DFT results

Within DFT-r2SCAN, CsAu (Fm-3m) is found to have a modulus of rigidity of 4 GPa and a Young's modulus E of 11 GPa. CrO6Sr2V (Fm-3m, cubic) was studied in r2SCAN+U, where its modulus of rigidity equals 115 GPa and its Young's modulus E equals 286 GPa. CaGeO3 (R-3) was studied in DFT-r2SCAN, where its modulus of rigidity equals 71 GPa and its Young's modulus E equals 185 GPa. As measured, CaGeO3 (Pnma) has a shear modulus of 109.5 GPa (ultrasonic interferometry with synchrotron X-rays). Be12Sn2O15 (P3m1) was studied in DFT-r2SCAN, where its modulus of rigidity equals 128 GPa and its Young's modulus E equals 314 GPa. Mg2Fe3Si3N8 (P-4) was studied in DFT-r2SCAN, where its modulus of rigidity equals 94 GPa and its Young's modulus E equals 242 GPa. NaLiBaMgP2 (Pmc21) was studied in DFT-r2SCAN, where its modulus of rigidity equals 27 GPa and its Young's modulus E equals 67 GPa. BeNb2O4 (P6_3/mmc, hexagonal) was studied in DFT-r2SCAN, where its modulus of rigidity equals 113 GPa and its Young's modulus E equals 281 GPa. BeSc2Tc (Fm-3m, cubic) was studied in DFT-r2SCAN, where its modulus of rigidity equals 47 GPa and its Young's modulus E equals 124 GPa.